Crystal & Space group & Functional & Computed energy band gap [eV] & experimental value \\
\hline
lanthanum orthotellurate & R$\bar{3}$, #148 & HSE06 & 5.11 & La2TeO6 (P212121): optical gap 4.3 eV (roughly, at an unstated temperature, from a diffuse-reflectance Tauc plot, on a powder) \\